Simulation summary

When RbPt5Ge2 (space group Immm) is calculated with DFT-r2SCAN, the magnetic moment is 0.00 μB/atom.

When the neutral point defect V_Cd in CdZn2Te3 (space group Cc, No. 9) (cadmium-rich environment) is calculated with r2SCAN+rVV10, the formation enthalpy is 2.56 eV.

We ran DFT-r2SCAN on PtSi (platinum silicide) (space group P4/nmm, No. 129) and found that its V/N is 14.5 Å^3/atom. Measurements on PtSi (Pnma) find a volume of 14.79 Å³/atom (diffraction).

When the (331) surface of antifluorite Mg2Ge (space group Fm-3m) is calculated with r2SCAN+rVV10, the surface energy per unit area is 0.94 J/m².

When olivine-type Mg2SiS4 (space group Pnma, No. 62) is calculated with GW (G0W0 from r2SCAN), the calculated VBM–CBM gap is 4.94 eV.

We ran r2SCAN+rVV10 on MgHg2CdTe4 (space group I-42m, No. 121) and found that its ρ is 6.33 g/cm3, its energy above the lowest-energy combination of other phases is 10 meV/atom and its cohesive energy (E_coh) is 2.27 eV/atom.

When Ra2Ca2Bi2S (space group I4/mmm) is calculated with r2SCAN+rVV10, the calculated VBM–CBM gap is 0.81 eV.

When a Ta3Fe3AlSi5(110) slab (space group Immm, No. 71) is calculated with DFT-r2SCAN, the surface energy per unit area is 2.12 J/m².

We ran DFT-r2SCAN on Hf3Se2 (space group P6_3/mmc, No. 194) and found that its ρ is 11.41 g/cm3, its energy above the lowest-energy combination of other phases is 0 meV/atom, its cohesive energy (E_coh) is 5.97 eV/atom and its DOS at the Fermi level is 0.21 per eV per atom.

We ran r2SCAN+rVV10 on CaEu2Zn (space group P4/mmm, No. 123) and found that its V/N is 33.4 Å^3/atom.

We ran DFT-r2SCAN on the neutral point defect V_N in Hf4ZnN2 (space group Cmcm, No. 63) (nitrogen-rich environment) and found that its formation enthalpy is 4.49 eV.

We ran DFT-r2SCAN on ordered ZnSe0.25S0.75 (space group R3m, No. 160) and found that its G is 34 GPa and its modulus of elasticity in tension is 89 GPa.